- In2 N6 Sc1 W4 in No. 166: r2SCAN+rVV10 (remark: the magnetic order is undecided) total magnetic moment per atom 0.04 μ_B/atom
- Ba2ZnGe2OS6 in P-421m: r2SCAN r2SCAN high-frequency relative permittivity 4.42
- C7 Hf4 Sc2 Ta2 in No. 164, dilute O solute: r2SCAN solution energy of O on the C site -6.03 eV, C-site substitutional solution enthalpy of O at solute saturation 0.72 eV, relaxation volume of O on the C site -1.1 Å³
- Al3 C3 Y1 in No. 194: r2SCAN calculated density 3.91 g/cm^3, decomposition energy (negative if stable) -79 meV atom⁻¹, energy of cohesion 5.82 eV per atom
- Cd10 Gd1 Na1 O8 S4 in No. 1: r2SCAN ΔH_f -1.24 eV per atom
- Zr22TaNbO24N16 in Pm: r2SCANh calculated band gap 1.24 eV
- Li2Be7Nb2O11 in R3m: r2SCAN total magnetic moment per atom 0.00 μ_B/atom
- B2 Cd1 Hg3 In2 O10 in No. 55: HSE06 calculated band gap 1.92 eV
- NaBi3O3SICl in Pmma: r2SCAN+rVV10 atomic volume 21.6 Å^3/atom
- Al3 Mn1 Ni2 in No. 164, (0001)-oriented surface: r2SCAN WF 3.84 eV
- ordered HfGe₀.₁₂₅Si₀.₈₇₅ in No. 6: r2SCAN average formation energy E_f for a vacancy set 2.05 eV
- LiMgSn2Ta3WO16 in P1: r2SCAN ΔH_f -2.60 eV per atom
- Sb2P3N7 in P-421m: r2SCAN+rVV10 atomic volume 11.7 Å^3/atom
- Cs₂SnI₆ double perovskite, (331)-oriented surface: r2SCAN+rVV10 surface formation energy 0.17 J/m2
- wurtzite MgTe, Sb_Te: r2SCAN+rVV10, against HSE06's band edges donor level below the CBM 2.77 eV, E_A − E_V 1.16 eV, deepest defect transition level, from the nearer of the VBM and CBM 1.16 eV, peak position of the acceptor luminescence band 1.81 eV, classical energy barrier to non-radiative capture at the defect 2.05 eV
- Ag1 Cu1 Si1 Sr1 Te4 in No. 82, Hᵢ: the study of a defect (r2SCAN, against HSE06's band edges) defect formation enthalpy at mid-gap E_F under the growth conditions most favourable to the defect 1.28 eV
- monoclinic GaAlO3 in C2/m: HSE06 calculated band gap 5.15 eV [measured: GaAlO3 (alloy, R-3c): band gap = 6.45 eV (film, XPS energy-loss onset)]
- Bi2 S2 Se1 in No. 12, (401̄)-oriented surface: r2SCAN+D4 (remark: perhaps lowered by a distortion) surface formation energy 0.22 J/m2
- F2 Ga5 In1 O8 in No. 12, (001)-oriented surface: r2SCAN+rVV10 depth of the valence band maximum below the vacuum level in semilocal DFT 9.18 eV, electron affinity (semilocal DFT) 6.56 eV
- N1 Ru1 Sc10 Sn5 in No. 8: r2SCAN (remark: the magnetic order is undecided) total magnetic moment per atom 0.00 μ_B/atom
- Al15 Ni8 O32 Si1 in No. 35: r2SCAN calculated density 4.53 g/cm^3, decomposition energy (negative if stable) 65 meV atom⁻¹, energy of cohesion 5.97 eV per atom, DOS at E_F 0.10 per eV per atom
- Ba3 H5 I1 in No. 63: r2SCAN bulk modulus B 29 GPa
- ordered WSe₁.₅S₀.₅ in No. 194: HSE06 calculated direct gap E_g^dir 1.88 eV, calculated energy gap including spin-orbit interaction 1.57 eV
- As8 Cs2 Na2 P4 Si11 Sn1 in No. 6: r2SCAN total magnetic moment per atom 0.00 μ_B/atom
- Cs1 Mo1 N16 Si8 Ta3 in No. 25: r2SCAN ΔH_f -1.21 eV per atom
- Cd2 I12 Zn5 in No. 11: r2SCAN+rVV10 atomic volume 36.1 Å^3/atom
- KHf4Zr2N7 in R-3m: r2SCAN ΔH_f -1.78 eV per atom
- B2 C1 S1 in No. 122: r2SCAN total magnetic moment per atom 0.00 μ_B/atom
- Ni1 O2 Rb1 in No. 122, ion: O, by: vacancy, directions: 3: a search for hops corrected in HSE06 (with a learned potential, which alone relaxed some or all structures) HSE06 migration energy for three-dimensional vacancy-mediated O diffusion 0.80 eV
- In1 K1 Te2 in No. 166, (101̄4)-oriented surface: r2SCAN+rVV10 ionisation energy 4.69 eV
- Na1 Si1 Sr1 Te3 in No. 12: r2SCAN total magnetic moment per atom 0.00 μ_B/atom
- C₄HB₃N₃ in No. 166: HSE06 calculated direct gap E_g^dir 3.99 eV